Computed values

| Formula | Space group | System | Theory | Calculated energy band gap [eV] | experiment |
|---|---|---|---|---|---|
| GeO2 (germania) | No. 225 | - | HSE12 | 1.55 | GeO2 (rutile, P42/mnm): band gap 4.68 eV (10 K, optical absorption) |
| ZnNbVO6 | Cm | -2% uniaxial strain along [100] | DFT (LDA) | 2.43 | - |
| LaMgAl4 intermetallic | No. 216 | - | HSE12s | 0.00 | - |
| HfTi3Si2C6 | P3m1 | - | B3PW91 | 1.78 | - |
| W2Mo2SeTe7 | No. 8 | +2% biaxial strain in (100), no Poisson relaxation | rev-vdW-DF2 | 0.56 | - |
| cesium lead indium chloride (CsPbInCl6) | No. 149 | ε_biax = +0.75% in the (0001) plane | DFT-HSE06 | 4.63 | - |
| AgZnGa2 intermetallic | No. 63 | - | DFT-HSE06 | 0.00 | - |
| KNaBeGeCl6 | No. 146 | - | DD-r2SCANH | 7.13 | - |
| Mg2HgZnS4 | Cm | - | DD-RSH-CAM | 2.95 | - |
| SiI3At | No. 31 | at 4 GPa | DSH | 2.70 | - |
| radium chromium sulfide (RaCrS2) | No. 129 | - | DFT (LDA) | 0.00 | - |
| NbW4Co5 | P4/mmm | - | DFT (LDA) | 0.00 | - |
| C2Cl2FNS | P212121 | +3.6% biaxial strain in the (001) plane | HSEsol | 5.15 | - |
| B2 CoFe | Pm-3m | - | mBEEF | 0.00 | CoFe (phase not stated): band gap 0 eV (metallic, no gap) |
| HgBe7S6Se2 | P3m1 | - | DFT-r2SCAN | 1.46 | - |
| zirconium tantalum tin selenide (ZrTaSnSe6) | No. 8 | lattice parameters set to ZrTaSnS6 values | HSEsol | 0.00 | - |
| ordered Hf0.5Ti0.5Pd2 | No. 65 | - | DFT-r2SCAN | 0.00 | - |
| cesium lead chromium chloride (Cs2PbCrCl6) | No. 225 | magnetic moments reversed on every other (001) plane | DFT-HSE06 | 0.00 | - |
| yttrium aluminum silicide (Y2Al3Si2) | No. 12 | -3.6% biaxial strain in (100), no Poisson relaxation | HISS | 0.00 | - |
| La7YO12 | Pm | - | DFT-HSE06 | 3.75 | - |
| double perovskite Ca2CoWO6 | - | magnetic moments reversed on every other (001) plane | DFT-r2SCAN | 1.01 | - |
| ScMnPb | P4/nmm | on the lattice of ScMnGe | DFT-HSE06 | 0.00 | - |
| VNi2Al intermetallic | No. 123 | +2% biaxial strain in (001), no Poisson relaxation | HISS | 0.00 | unstrained VNi2Al (Heusler, Fm-3m): band gap 0 eV (a metal, no gap) |
| strontium nickel zinc germanide (Sr2Ni3ZnGe4) | No. 115 | - | DFT-HSE06 | 0.00 | - |
| Cs2H2SSe | No. 2 | P-1 ordered phase, 100% dissimilar pairs | DFT-HSE06 | 4.01 | - |
| In3Ga2As3Sb2 | No. 119 | uniaxial strain ε = -0.8% along [100] | TM | 0.00 | - |
| RhSeSO8 | No. 8 | at 4 GPa | r2SCAN+D3(BJ) | 0.00 | - |
| strontium magnesium silver arsenide (Sr3Mg2Ag2As4) | No. 164 | - | r2SCAN+rVV10 | 0.54 | - |
| BaSr2S3 | C2/m | - | DFT-HSE06 | 3.31 | - |
| Re4Fe2PtPd3 intermetallic | No. 99 | - | DFT-HSE06 | 0.00 | - |
| L12 Fe3Ga | - | uniaxial strain ε = -1% along [110] | DFT-r2SCAN | 0.00 | - |
| 1T-titanium disulfide | - | - | HSE06+D3(BJ) | 0.37 | band gap 0.17 eV (1T) |